compound; symmetry; case; functional; mean atomic volume [Å³/atom]; observed
Tl2Ga2SSe3; P3m1; at 0.5 GPa; DFT-LDA; 25; -
ordered Sb2S1.5Te1.5; C2/m; -1% biaxial strain in the (001) plane; MACE-MPA-0+D3(BJ) (machine-learned potential); 28; -
GaS; R-3m; -; DFT-LDA; 21; GaS (P63/mmc): volume = 21.57 Å³/atom (diffraction)
cubic Ni4N; -; -; DFT (PBEsol); 10; -
SnC; P63mc; +3% biaxial strain in the (0001) plane; DFT (PBEsol); 17; -
Sn3PbGe4Si4; Cm; +1% uniaxial strain along [010]; GFN1-xTB (tight binding); 27; -
TiHfO4; Cmmm; -0.8% biaxial strain in the (001) plane; SevenNet-l3i5 (machine-learned potential); 12; -
rock-salt VC; Fm-3m; at 3 GPa; revTPSS; 9; VC (Fm-3m) at ambient pressure: volume = 9.14 Å³/atom (diffraction)
ordered Hg0.5Zn0.5Te; P-4m2; -3% biaxial strain in the (110) plane; PET-OMat-S (machine-learned potential); 32; -
LiLaSnP2; Pmmm; -; DFT (PBEsol); 20; -
Y4Bi3Sb; Pm-3m; -; r2SCAN meta-GGA; 31; -
Na2GdAgI6; R3; -; PBE+U; 39; -
In4Al2N5P; P3m1; -; r2SCAN meta-GGA; 15; -
IrCoNiSi6; I4mm; at 6 GPa; DFT (PBEsol); 13; -
Y2Sc5BN8; P3m1; at 9 GPa; PET-OMat-S (machine-learned potential); 14; -
Ag5InSnSb; Pmm2; -1.5% biaxial strain in the (001) plane; PW91; 21; -
Li3Ga; Fm-3m; -; DFT (PBE); 16; -
LuCo2GeSi; I4mm; -; DFT (PBE); 15; -
Y2NiIn8; P4/mmm; -; DFT (PBE); 24; -
SrCaTi2O6; Cmmm; -1% biaxial strain in the (001) plane; SevenNet-l3i5 (machine-learned potential); 12; -
Ge5C7; Cm; -; GFN1-xTB (tight binding); 11; -
Fe2AlO4 spinel; -; -; MACE-MPA-0 (machine-learned potential); 11; -
ZnSiO3; C2/m; +3% uniaxial strain along [010]; DFT (PBE); 10; unstrained ZnSiO3 (C2/c): volume = 11.05 Å³/atom (diffraction)
Ti4FeIr2Cu; R-3m; -; DFT (PBEsol); 14; -
SrCaHfIrO6; I-4; -; MACE-MPA-0 (machine-learned potential); 13; -
ordered AlP0.5As0.5; P-4m2; P-4m2 order with 22% unlike pairs; DFT (PBEsol); 22; -
La-123 (Ba2LaCu3O7); -; -; PET-OMat-S (machine-learned potential); 14; -
Ca5ZnO6; P-6m2; +1.5% biaxial strain in the (0001) plane; DFT (PBE); 16; -
ZrSn3Se8; P-3m1; +3% uniaxial strain along [1-100]; PBE+D3(BJ); 25; -
ZrCuSi2; P4/nmm; -3% biaxial strain in the (001) plane; PET-MAD-S 1.6 (machine-learned potential); 15; -
LaYScAlO6; R3; -; r2SCAN meta-GGA; 12; -
InNaO; P4/mmm; -; DFT (PBE); 17; -